DFT results

## monoclinic InKS₂ (space group C2/c), on the r2SCAN+rVV10 structure
an optimally tuned hybrid with spin-orbit coupling results
calculated least direct gap: 4.08 eV

## orthorhombic BaO₈SeV₂ (space group Pnma)
vdW-DF-cx results
calculated least direct gap: 1.92 eV
expt.: band gap = 2.13 eV (powder, UV-vis diffuse reflectance)